## YAgO2 [R-3m], temperature: 300
DFT (r2SCAN) results
phonon thermal conductivity κph in the direction where it is highest, from the Boltzmann equation with r2SCAN at 300 K: 20.33 W m⁻¹ K⁻¹
Tr(κL)/3 of the isotopically pure material at 300 K (BTE, r2SCAN functional): 15.99 W m⁻¹ K⁻¹
four-phonon contribution to the total scattering rate of heat-carrying phonons at 300 K (BTE, r2SCAN): 25 %
Λ at κ_cum/κL = 0.5 (r2SCAN phonon BTE, 300 K): 50.7 nm

## monoclinic AgSCN
DFT (r2SCAN) results
calculated electronic band gap: 2.69 eV
lab value: AgSCN (C2/c): band gap = 3.4 eV (powder, nanostructure, diffuse reflectance)

## CaIn2P2 [P63/mmc, no. 194]
r²SCAN, without spin-orbit coupling, averaged at 300 K results
mean hole effective mass mh*: 0.22 m_0

## Li4Ni3Ti2O9 [C2/m, no. 12]
harmonic phonons (r²SCAN+U, with PBEsol+U's Born charges) results
r2SCAN+U frequency of the lowest zone-center optical mode (imaginary reported as negative): 142 cm-1
r2SCAN+U maximum zone-center phonon frequency without the nonanalytic correction: 696 cm-1
lowest phonon frequency at cell-doubling wave vectors (r2SCAN+U, negative if imaginary): 82 cm-1
frequency of the most unstable phonon mode from r²SCAN+U (negative, or 0 if all modes are stable): 0 cm-1
maximum phonon frequency ω_max calculated with r²SCAN+U: 763 cm-1
average phonon frequency (r2SCAN+U): 370 cm-1

## BaMo2N4 [P6322, no. 182], wavelength: 555, thickness: 200
DFT-PBEsol results
plasma energy (minimum over polarisation directions): 1.53 eV
ratio of the two largest principal plasma energies (smaller/larger): 1
optical reflectivity at a wavelength of 555 nm: 17 %
plasmonic FOM (−Re ε/Im ε) at 555 nm: 0.00
CIE L*: 53
colour coordinate a*: 21

## GaSn2Br5 [P-1, no. 2]
r²SCAN+rVV10 results
net spin moment: 0.00 Bohr magnetons per atom

## NaAlSi2P4 [I-4, no. 82]
DFT (r2SCAN) results
average volume per atom: 20.6 Å3/atom

## Na2AlSi [P4/nmm, no. 129], compare: mixture
PBE against the same mixture results
PBE energy relative to the mixture of competing phases: 23 meV atom⁻¹